Computed values

TaNb3P4 (space group Pmm2), +2.4% biaxial strain in the (010) plane, other dimensions held
functional: SCAN
remark: doubtful: the k-mesh, or the interpolation on it, may be too coarse
density of states within about 0.2 eV of the Fermi level: 0.126 states/eV per atom

La$_2$CuTiSe$_6$ (space group Fm$\bar{3}$m)
functional: RPBE
remark: doubtful: it includes the strain energy of another functional's geometry
energy of formation: -1.0 eV per atom

Hf$_3$SiO$_8$ (space group P2/m)
functional: revPBE
calculated smallest direct gap: 3.096 eV

TiSn3S5Se3 (space group P3m1), +1.2% uniaxial strain along [1-100]
functional: PBE+D3(BJ)
lattice constant a: 3.687 Å
lattice constant c: 23.38 Å
density: 4.869 g/cm³
shortest distance from Sn to its first shell of neighbours: 2.576 Å
longest distance from Sn to its first shell of neighbours: 2.688 Å
mean transverse strain: -0.310 %

Mg3ZnS4 (space group Cmmm)
functional: DFT-PBEsol
lowest optical phonon at the zone centre (negative if imaginary): 84.00 cm⁻¹

RhCuAl$_4$ (space group Cmmm), pressurized to 15 GPa
functional: DFT-PBEsol
density of states within about 0.2 eV of the Fermi level: 0.377 states/eV per atom

Sn3GeO8 (space group I-42m)
functional: DFT-PBEsol
energy of formation: -1.6 eV per atom

zirconium disulphide, nanosheet
functional: DFT (r2SCAN)
electron affinity: 5.2 eV

Cr$_3$Hf$_2$ZrN$_6$ (space group Amm2), pressurized to 8 GPa
functional: rSCAN
density of states within about 0.4 eV of the Fermi level: 0.271 states/eV per atom
spin polarisation near the Fermi level: 7.19 %
largest spin moment on one atom: 2.786 μB

lanthanum lutetium oxide (space group P3m1), -0.8% uniaxial strain parallel to [0001]
functional: DFT-PBE
lowest optical phonon at the zone centre (negative if imaginary): 95.10 cm⁻¹
mean electronic relative permittivity: 4.511

LaSc$_2$S$_4$I (space group P4/mmm), -3% uniaxial strain parallel to [100]
functional: PET-OMAD-S (machine-learned potential)
energy relative to the unstrained cell: 3.077 meV/atom
uniaxial stress, positive in tension: -0.988 GPa

GaAlN$_2$ (space group P3m1), biaxial ε$_∥$ = -1%, (0001) plane
functional: DFT-PBEsol
remark: without LO-TO splitting
top optical phonon: 708 cm⁻¹

platinum
functional: DFT-PBE
elastic constant C44: 76.12 GPa
Poisson's ratio (Hill average): 0.384
longitudinal speed of sound in a polycrystal: 4.029 km/s
transverse speed of sound in a polycrystal: 1.749 km/s
elastic Debye temperature: 235.2 K
observed: C44 = 76 GPa (fcc), Poisson's ratio = 0.39 (298 K, annealed), longitudinal speed of sound = 3.96 km/s (298 K), transverse speed of sound = 1730 m/s (293 K), Debye temperature = 240 K (low-temperature value)

FeCoPd (space group Pmm2)
functional: DFT-PBE
density of states within about 0.2 eV of the Fermi level: 0.690 states/eV per atom
spin polarisation near the Fermi level: -60.71 %
largest spin moment on one atom: 2.917 μB

SiGe (space group P6$_3$/mmc)
functional: DFT (r2SCAN)
density of states within about 0.2 eV of the Fermi level: 0.320 states/eV per atom
mean Fermi velocity: 12.42 10⁵ m/s

CdPbSSe (space group R3m), biaxial ε$_∥$ = +0.5%, (11$\bar{2}$0) plane
functional: DFT-PBEsol
lattice constant a: 4.086 Å
lattice constant c: 20.02 Å
density: 7.449 g/cm³
mean distance to the nearest neighbour: 2.813 Å
shortest distance from Pb to its first shell of neighbours: 2.963 Å
longest distance from Pb to its first shell of neighbours: 3.015 Å

MgZn$_2$O$_3$ (space group P3m1), biaxial ε$_∥$ = -0.75%, (10$\bar{1}$0) plane
functional: DFT (LDA)
hole mass (harmonic mean over directions): 0.800 m_e

ReTiS2Se2 (space group P3m1), at 1.5 GPa
functional: PBE+D3(BJ)
volume: 18 Å³ per atom

AgScS$_2$ (space group R3m)
functional: DFT-PBE
density: 4.264 g/cm³
mean distance to the nearest neighbour: 2.519 Å
lattice constant a: 3.766 Å
lattice constant c: 20.63 Å
mean distance from the Sc site to its 6 nearest neighbours: 2.604 Å

rhombohedral Hg2AsBr (space group R3m)
functional: DFT-PBEsol
volume: 31 Å³ per atom

Na$_2$BiSbO$_6$ (space group R3), +1% biaxial strain parallel to (0001), zero out-of-plane strain
functional: PBE0@PBE
calculated smallest direct gap: 3.852 eV

V$_3$PdZn$_8$ (space group P4/mmm)
functional: optB88-vdW
remark: not the ground state; doubtful
net moment: 0.0 μB per atom

WRe$_3$O$_{12}$ (space group Pm), at the lattice parameters of WMo$_3$O$_{12}$
functional: rVV10
remark: doubtful
density of states within about 0.4 eV of the Fermi level: 0.323 states/eV per atom

FeNiP$_2$Br$_2$ (space group Pm)
functional: DFT-PBEsol
energy of formation: -0.3 eV per atom

Hf$_2$Ta$_3$NbC$_6$ (space group Pm)
functional: DFT-PBEsol
density of states within about 0.4 eV of the Fermi level: 0.282 states/eV per atom

Li4CuF5 (space group I4/mmm)
functional: SevenNet-l3i5 (machine-learned potential)
bulk modulus: 63 GPa

L10 NiFe (space group P4/mmm), -1.5% biaxial strain in the (001) plane
functional: DFT-PBEsol
density of states within about 0.2 eV of the Fermi level: 0.639 states/eV per atom
mean Fermi velocity: 4.462 10⁵ m/s
spin polarisation near the Fermi level: -23.60 %
largest spin moment on one atom: 2.451 μB
energy relative to the unstrained cell: 4.374 meV/atom
mean in-plane stress, positive in tension: -4.580 GPa
observed: unstrained Fe0.5Ni0.5 (alloy, Fm-3m): ordered moment = 2.6 μB (for Fe, neutron diffraction and magnetometry)

Gd2EuO3 (space group Imm2), +3% uniaxial strain along [100]
functional: DFT (r2SCAN)
remark: doubtful: the cells may be in different spin or electronic states, so their differences needn't come from the stated change
density of states within about 0.4 eV of the Fermi level: 0.695 states/eV per atom
largest spin moment on one atom: 6.849 μB

MgZnO$_2$ (space group Pmc2$_1$), +2% uniaxial strain parallel to [100]
functional: hybrid DFT (HSE06)
calculated smallest direct gap: 3.818 eV
observed: MgZnO2 (alloy, P63mc): band gap = 4.5 eV (film)

ZrPCl (space group P3m1), biaxial ε$_∥$ = +1.6%, (0001) plane
functional: PBE+D3(BJ)
static permittivity: 22

ScCuOTe (space group Pmm2)
functional: SevenNet-0 (machine-learned potential)
remark: doubtful: it relaxed to a cell whose proportions differ from the given one's by over 8%
volume: 19 Å³ per atom

ScVCd (space group I4mm)
functional: DFT-PBE
remark: doubtful: it includes the strain energy of another functional's geometry
energy of formation: 0.2 eV per atom